compound; symmetry; case; functional; remark; result; experimental value
NiAs-type niobium monosulfide; -; -; rSCAN; -; "density of states within about 0.2 eV of the Fermi level 1.047 states/eV per atom; mean Fermi velocity 3.201 10⁵ m/s"; -
monoclinic manganese phosphorus triselenide; C2/m; -; HSE06; -; "computed smallest direct gap 2.120 eV; largest spin moment on one atom 4.440 μB"; MnPSe3 (R-3): band gap 2.5 eV, ordered moment 4.74 μB (for Mn, 4.2 K, neutron powder diffraction)
monoclinic CdSn2GeO4; Cm; pressure: 3 GPa; rev-vdW-DF2; -; computed band gap 0.66 eV; -
cubic NiW2; Fm-3m; -; PBEsol; -; volume 15.5 Å³/atom; -
tetragonal K2BiNbO6; P4/mmm; pressure: 10 GPa; revPBE; doubtful; density of states within about 0.2 eV of the Fermi level 0.204 states/eV per atom; -
cubic K6NI3; Fm-3m; at the lattice parameters of Tl6NI3; PBEsol; -; "mean distance to the nearest neighbour 2.947 Å; mean distance from the K site to its first shell of neighbours 2.570 Å"; -
trigonal Ti2Mo2SeTe7; P3m1; -0.8% (0001) biaxial strain; optB86b-vdW; -; density of states within about 0.4 eV of the Fermi level 0.503 states/eV per atom; -
tetragonal Sn2ZrTiO6; P4mm; -; MACE-MPA-0 (machine-learned potential); doubtful: it relaxed to a cell whose proportions differ from the given one's by over 8%; volume 15.1 Å³/atom; -
δ-HAlO2; Pmn21; pressure: 2.5 GPa; PBE; without LO-TO splitting; top optical phonon 2397 cm-1; HAlO2 (boehmite, orthorhombic, Cmc21) at ambient pressure: highest zone-centre phonon 3290 cm⁻¹ (powder, 300 K, FTIR)
monoclinic divanadium hydride; C2/m; +2% (001) biaxial strain; PBE; -; computed band gap 0.00 eV; unstrained VH0.5 (alloy): band gap 0 eV (a metal, no gap)
rhombohedral Cu2SbBr; R-3m; -; r2SCAN; -; energy of formation -0.06 eV/atom; -
tetragonal TlAlAs2; P4/mmm; pressure: 4.5 GPa; revPBE; -; volume 21.7 Å³/atom; -
trigonal CdAl2; P-3m1; -; LDA; without LO-TO splitting; top optical phonon 269 cm-1; -
PdNi3Sn4; Pm; +3% biaxial strain in the (100) plane; PBEsol; -; volume 17.2 Å³/atom; -
monoclinic SrSnS2; P21/c; -; r2SCAN; -; energy of formation -1.51 eV/atom; -
NaLiTaNbO6; R3; +0.5% uniaxial strain along [1-100]; PBE; -; "lattice constant c 13.92 Å; density 5.666 g/cm³; mean distance to the nearest neighbour 1.982 Å; shortest distance from O to its first shell of neighbours 1.898 Å; longest distance from O to its first shell of neighbours 2.333 Å; mean transverse strain -0.111 %"; -
tetragonal MgScTe2I; I-4m2; -; LDA; -; lowest optical phonon at the zone centre (negative if imaginary) -38.88 cm⁻¹; -
rhombohedral bismuth manganite; R3m; -3% (11-20) biaxial strain; PBE; doubtful; energy relative to the unstrained cell 14.18 meV/atom; -
Mg2InN; Cmcm; -; PET-MAD-S 1.6 (machine-learned potential); -; lowest optical phonon at the zone centre (negative if imaginary) 25.77 cm⁻¹; -
monoclinic Ge2Bi2Te5; Cm; -; PBEsol; -; mean electron mass 0.16 m_e; -
orthorhombic TiMoP; Pmn21; -1.2% (001) biaxial strain; optB86b-vdW; -; density of states within about 0.4 eV of the Fermi level 0.576 states/eV per atom; -
monoclinic TaMo2CN2; Cm; -; PET-OMat-S (machine-learned potential); -; "shear modulus (Hill average) 217.3 GPa; Young's modulus (Hill average) 539.4 GPa"; -
monoclinic SnZnO2; P21/m; -; PBEsol+D3(BJ); -; volume 14.4 Å³/atom; -
orthorhombic RuIr2NbO8; Cmm2; [001] axis strained uniaxially by +0.8%; PBE; -; computed band gap 0.00 eV; -